Task: estimate the r2SCANh result for chalcopyrite GaAgS2 (space group I-42d).
Answer: computed band gap 2.26 eV
Experimentally, it has a band gap of 2.64 eV (optical absorption edge).

Q: What does HSE06 give for Sn2MgF6 (space group Pnnm)?
A: The computed band gap is 4.98 eV.